At the DFT (PBEsol) level, the Pd-Au compound Pd₃Au in Pm3̄m (on the lattice of Ag3Au) (remark: doubtful) shows a mean Fermi velocity of 2.248 10⁵ m/s.
According to SevenNet-l3i5 (machine-learned potential), LuTaO₄ (lutetium tantalum oxide) in Cmmm has a lowest optical phonon at the zone centre (negative if imaginary) of -92.26 cm⁻¹.
Measurements on unstrained Ge (diamond, Fd-3m) find a highest zone-centre phonon of 300.7 cm⁻¹ (single crystal, 298 K, Raman scattering). At the GFN1-xTB (tight binding) level, 4H-Ge (+2.25% shear strain between [1-100] and [0001]) (remark: without LO-TO splitting) shows a top optical phonon of 231 cm⁻¹.
According to CHGNet 0.3.0+D3(BJ) (machine-learned potential), δ-GaSe in P6₃mc (-2.4% biaxial strain in the (0001) plane) has an energy relative to the unstrained cell of 6.635 meV/atom and a mean in-plane stress, positive in tension of -1.834 GPa.
According to DFT (PBEsol), TaNb₅AsP₅ in Cm (+0.75% biaxial strain in the (010) plane) has a longest distance from Nb to its first shell of neighbours of 2.603 Å and a strain normal to the (010) plane of -0.615 %.
As measured, unstrained In2Ge2O7 (C2/m) has a volume of 12.54 Å³/atom (diffraction). According to r2SCAN meta-GGA, pyrochlore In₂Ge₂O₇ (+1.2% biaxial strain in the (001) plane) has a volume of 10.7 Å³ per atom.
At the r2SCAN meta-GGA level, Ca₅Ga₂As₆ (calcium gallium arsenide) in Pbam shows a longest distance from Ga to its first shell of neighbours of 2.682 Å.
At the MACE-MPA-0 (machine-learned potential) level, the Mn-Co-Pd compound MnCo₅Pd₂ in P3m1 shows a volume of 12.5 Å³ per atom.
According to DFT (PBE), ordered Sc₀.₈Ga₀.₂N in C2/m (+2% biaxial strain in the (100) plane) has a hole mass (harmonic mean over directions) of 0.435 m_e, an energy relative to the unstrained cell of 10.87 meV/atom and a mean in-plane stress, positive in tension of 7.644 GPa.
At the PET-MAD-S 1.6 (machine-learned potential) level, NbMoCSi in R3m (-2.4% biaxial strain in the (11-20) plane) shows an energy relative to the unstrained cell of 16.18 meV/atom and a mean in-plane stress, positive in tension of -8.338 GPa.
According to DFT (PBEsol), the Fe-Co-Ga compound Fe₂Co₃Ga in P4/mmm (-3% biaxial strain in the (100) plane) has a calculated band gap of 0.00 eV.
At the DFT (PBEsol) level, TlPbCl₂Br in Pmma (remark: without LO-TO splitting) shows a top optical phonon of 208 cm⁻¹.
At the RPBE level, a two-dimensional (2D) nanosheet of ZrMoS₄ (zirconium molybdenum sulfide) (+2% biaxial strain in its plane) shows an electron affinity of 6.07 eV.
At the SevenNet-0 (machine-learned potential) level, PbCdSeTe in R3m (+3% uniaxial strain along [11-20]) shows an energy relative to the unstrained cell of 2.452 meV/atom and a uniaxial stress, positive in tension of 0.869 GPa.
At the DFT-LDA level, the Ca-Sn-Pb compound CaSn₂Pb in P4/mmm shows a calculated band gap of 0.00 eV.
According to DFT (PBE), a two-dimensional (2D) nanosheet of ordered Hf₀.₅Zr₀.₅SSe (-1% biaxial strain in its plane) has a calculated band gap of 0.48 eV.
According to DFT (PBEsol), TiV₃O₆ (titanium vanadium oxide) in R3 has a lattice constant a of 4.889 Å, a lattice constant c of 14.03 Å, a density of 5.091 g/cm³, a mean distance to the nearest neighbour of 1.950 Å, a shortest distance from Ti to its first shell of neighbours of 1.940 Å and a longest distance from Ti to its first shell of neighbours of 2.055 Å.
According to r2SCAN meta-GGA, TiTaNbN₃ (titanium tantalum niobium nitride) in Imm2 (+3.6% biaxial strain in the (010) plane, other dimensions held) has a calculated band gap of 0.00 eV.
According to DFT (PBEsol), rh-In₂O₃ (-0.8% biaxial strain in the (0001) plane) has a strain normal to the (0001) plane of 0.885 %.
As measured, Co (hcp, P63/mmc) has a bulk modulus of 191.4 GPa. According to r2SCAN meta-GGA, bcc Co (remark: doubtful: the cell is unstable against strain in DFT) has a bulk modulus of 203 GPa.
At the PBE0 level, NbVO5 in Pmn21 shows a calculated smallest direct gap of 4.347 eV.
According to DFT (PBEsol), ordered Ge₀.₅Si₂.₅N₄ in R3̄m (at 3 GPa) has a lattice constant a of 5.523 Å, a lattice constant c of 13.60 Å, a density of 4.509 g/cm³, a mean distance to the nearest neighbour of 1.815 Å, a shortest distance from Ge to its first shell of neighbours of 1.951 Å and a longest distance from Ge to its first shell of neighbours of 1.951 Å.
At the DFT (PBEsol) level, tetragonal GeO₂ (at 10 GPa) shows a change in volume of -3.911 %.
According to PET-OMat-S (machine-learned potential), CuVSSe in Pmm2 (+1% biaxial strain in the (001) plane) has an energy relative to the unstrained cell of 0.708 meV/atom and a mean in-plane stress, positive in tension of 0.570 GPa.
According to DFT-LDA, Ga₂GeSiO₇ in Cm (remark: doubtful: it relaxed to a cell whose proportions differ from the given one's by over 8%) has a volume of 10.5 Å³ per atom.
At the DFT-LDA level, ordered Sc₀.₅Al₀.₅N in Imma shows an energy relative to the P4/mmm order of -54.73 meV/atom.
According to r2SCAN meta-GGA, Pb₂BiTaO₆ (lead bismuth tantalum oxide) in Fm3̄m has a calculated band gap of 1.02 eV.
At the DFT (PBEsol) level, LiDySe₂ (lithium dysprosium selenide) in R3̄m (remark: doubtful) shows a density of states within about 0.2 eV of the Fermi level of 1.393 states/eV per atom.
According to DFT (PBEsol), MnBiS₂Cl in C2/m (+3% biaxial strain in the (001) plane, other dimensions held) has a net moment of 1.00 μB per atom.
At the DFT (PBEsol) level, ordered AlP₀.₆As₀.₂Sb₀.₂ in R3m (remark: doubtful: it relaxed to a cell whose proportions differ from the given one's by over 8%) shows a volume of 22.5 Å³ per atom.
According to DFT (PBE), Nb₂CN in P4/mmm has a volume of 11.0 Å³ per atom.
According to DFT-LDA, FeCoNi2 in Cmmm has a density of states within about 0.2 eV of the Fermi level of 0.886 states/eV per atom, a mean Fermi velocity of 2.894 10⁵ m/s, a spin polarisation near the Fermi level of -62.24 % and a largest spin moment on one atom of 2.616 μB.